Ta2O5 (P21/m), in the V2O5 lattice by PBE+D3(BJ) (remark: without LO-TO splitting) → highest zone-center phonon frequency 981 cm-1
ordered Sc0.5Al0.5N (P-6m2), shear strain of +3% between the [1-100] and [0001] directions by LDA (remark: without LO-TO splitting) → highest zone-center phonon frequency 686 cm-1
CoPt2Al (R3m) by PET-OMat-S (machine-learned potential) (remark: without LO-TO splitting) → highest zone-center phonon frequency 360 cm-1
FeVO4 (Cmmm) by MACE-MPA-0 (machine-learned potential) (remark: without LO-TO splitting) → highest zone-center phonon frequency 683 cm-1
R8 Si (R-3), +1% biaxial strain in the (0001) plane, other dimensions held by SCC-DFTB (tight binding) (remark: without LO-TO splitting) → highest zone-center phonon frequency 474 cm-1; vs measured: unstrained Si (diamond, Fd-3m): highest zone-centre phonon = 519.5 cm⁻¹ (Raman)
ordered In0.75Ga0.25H3 (R-3m) by SevenNet-0 (machine-learned potential) (remark: without LO-TO splitting) → highest zone-center phonon frequency 1369 cm-1
Ba3Hf2Te7 (I4/mmm) by PET-MAD-S 1.6 (machine-learned potential) (remark: without LO-TO splitting) → highest zone-center phonon frequency 167 cm-1
Mn2Fe5NiB4 (Pm) by PET-OMat-S (machine-learned potential) (remark: without LO-TO splitting) → highest zone-center phonon frequency 552 cm-1
WO3 (P4/nmm), -1.5% biaxial strain parallel to (110) by PBEsol (remark: without LO-TO splitting) → highest zone-center phonon frequency 1088 cm-1
gray antimony (Sb), +3.6% biaxial strain parallel to (0001) by PBE (remark: without LO-TO splitting) → highest zone-center phonon frequency 130 cm-1; vs measured: unstrained Sb (R-3m): highest zone-centre phonon = 155.8 cm⁻¹ (single crystal, 7 K, femtosecond pump-probe reflectivity)
Ga2AlAs2Sb (Imm2) by PBEsol (remark: without LO-TO splitting) → highest zone-center phonon frequency 355 cm-1
Ag2In2Bi (Cm) by PET-OMAD-S (machine-learned potential) (remark: doubtful: it relaxed to a cell whose proportions differ from the given one's by over 8%; without LO-TO splitting) → highest zone-center phonon frequency 127 cm-1